Calculated properties

crystal  symmetry  case  method  remark  result  measured
AlB2-type TiB2  P6/mmm  -3% biaxial strain in the (11-20) plane  SevenNet-0 (machine-learned potential)  without LO-TO splitting  maximum zone-center phonon frequency (no LO-TO splitting) 954 cm^-1  -
Al₂YLaO₆  R32, rhombohedral  -0.8% biaxial strain in the (0001) plane  HSE06@PBE  -  calculated band gap Eg 6.63 eV  -
6R-CaSi2  R-3m  -  r²SCAN  -  cell volume per atom 21.9 Å3/atom  CaSi2 (P-3m1): volume 22.25 Å³/atom (diffraction)
ordered Mg₀.₄Zn₀.₆O  I-4m2, tetragonal  +1.5% uniaxial strain along [001], other dimensions held  LDA  -  direction-averaged hole mass mh (harmonic mean) 0.799 m0  -
wurtzite Si₀.₅Ge₀.₅  P6₃mc, hexagonal  -  WC  -  calculated min. direct gap 0.440 eV  -
Al₄NiRhRu₂  R-3m, rhombohedral  -3% uniaxial strain along [0001], other dimensions held  PBE  -  electronic density of states near the Fermi level (within about 0.2 eV) 0.186 states/eV per atom; E_strained − E_unstrained 14.24 meV/atom; uniaxial stress (+ tensile, − compressive) -12.19 GPa  -
cubic perovskite AlYO₃  -  -  SCAN  doubtful: it includes the strain energy of another functional's geometry  E_f -3.64 eV/atom  AlYO3 (perovskite, Pnma): formation enthalpy -1813.4 kJ/mol (298 K)
TaNb₂CN₂  P3m1, trigonal  -  PBE  -  electronic density of states near the Fermi level (within about 0.2 eV) 0.404 states/eV per atom  -
YInP2  P4/mmm  -  rVV10  -  elastic tensor component C13 39.73 GPa; elastic tensor component C33 132.9 GPa; elastic tensor component C44 24.38 GPa; Poisson's ratio from the Hill-averaged bulk and shear moduli 0.282; polycrystalline longitudinal sound velocity 5.098 km/s; polycrystalline shear wave velocity 2.809 km/s  -
BaK₃Se₂I  P4/mmm, tetragonal  -  LDA  doubtful  direction-averaged hole mass mh (harmonic mean) 0.515 m0  -
Mo₂WTaSe₈  Pmm2, orthorhombic  +3.38% shear strain between [100] and [001]  LDA  -  E_strained − E_unstrained 5.191 meV/atom; shear stress σs 2.467 GPa  -
willemite-II Si₃N₄  I-43d, cubic  -  PET-OMAD-S (machine-learned potential)  -  energy per atom referenced to the P63/m structure 80.62 meV/atom  -
Pt₅Pd₄Fe₂Mn  Pmm2, orthorhombic  -1% uniaxial strain along [010]  PBE  -  electronic density of states near the Fermi level (within about 0.4 eV) 0.858 states/eV per atom; spin polarisation near the Fermi level -21.11 %; largest single-site spin moment (m_max) 3.895 Bohr magnetons  -
high cristobalite (SiO₂)  -  -  PET-OMAD-S+D3(BJ) (machine-learned potential)  without LO-TO splitting  maximum zone-center phonon frequency (no LO-TO splitting) 1188 cm^-1  SiO2 (P42/mnm): highest zone-centre phonon 966.2 cm⁻¹ (Raman)
AlCuAgPt  Pmmm, orthorhombic  -  r²SCAN  -  electronic density of states near the Fermi level (within about 0.2 eV) 0.351 states/eV per atom; average Fermi velocity 7.565 10⁵ m/s  -
SnAlZn₃Ag₃  Pm, monoclinic  -  PBEsol  doubtful  electronic density of states near the Fermi level (within about 0.2 eV) 0.285 states/eV per atom  -
Fe3CoNi2  P3m1  -  PET-OMat-S (machine-learned potential)  -  polycrystalline shear modulus in the Voigt-Reuss-Hill approximation 96.95 GPa; VRH-averaged elastic modulus E 191.8 GPa; elastic tensor component C11 201.8 GPa; elastic tensor component C12 4.57 GPa; elastic tensor component C13 -21.23 GPa; elastic tensor component C33 235.2 GPa  -
NiMn  Amm2, orthorhombic  -  MEAM (force field)  -  cell volume per atom 11.7 Å3/atom  NiMn (P4/mmm): volume 11.89 Å³/atom (diffraction)
ordered HgS₀.₆Se₀.₄  R3m, rhombohedral  -  PBEsol  -  cell volume per atom 26.9 Å3/atom  -
AlIn₃N₃As  R3m, rhombohedral  -  PBEsol  doubtful  electronic density of states near the Fermi level (within about 0.2 eV) 0.075 states/eV per atom  -
Ni₉PtFeMn  P4mm, tetragonal  -  PBE  doubtful: it includes the strain energy of another functional's geometry  E_f -0.06 eV/atom  -
KCo2In9  P6/mmm  -  MACE-MPA-0 (machine-learned potential)  -  E_f -0.06 eV/atom  -
Cd2MnO4  Fmmm  at 7.5 GPa  r²SCAN  -  net magnetization 0.00 μB per atom  -
eta-Sn₄Au  Ccce, orthorhombic  +1.5% biaxial strain in the (010) plane  r²SCAN  -  cell volume per atom 25.8 Å3/atom  unstrained Sn4Au (Aea2): volume 24.84 Å³/atom (diffraction)
anti-Ruddlesden-Popper Ca₄P₂O  -  +2.25% biaxial strain in the (110) plane, other dimensions held  GLLB-SC  -  direction-averaged hole mass mh (harmonic mean) 0.528 m0  -
Mg₂Na₄SeS₃  P1, triclinic  -  PBEsol  -  E_f -1.10 eV/atom  -
MoVSe₃Te  P3m1, trigonal  -  rev-vdW-DF2  -  net magnetization 0.14 μB per atom  -
CuRu  P-6m2, hexagonal  -  LDA  -  electronic density of states near the Fermi level (within about 0.2 eV) 1.177 states/eV per atom; average Fermi velocity 3.856 10⁵ m/s  -
Al₂GaIn₃N₆  P3m1, trigonal  -  PBEsol  -  cell volume per atom 13.1 Å3/atom  -
Hf₅CN₄  I4/mmm, tetragonal  -4.5% uniaxial strain along [110]  PBEsol  -  calculated band gap Eg 0.00 eV  -
CdTe  P6₄22, hexagonal  -  PBEsol  -  cell volume per atom 30.4 Å3/atom  CdTe (F-43m): volume 34.01 Å³/atom (diffraction)
GaInAsSb  P3m1, trigonal  -  SevenNet-l3i5 (machine-learned potential)  -  cell volume per atom 30.1 Å3/atom  -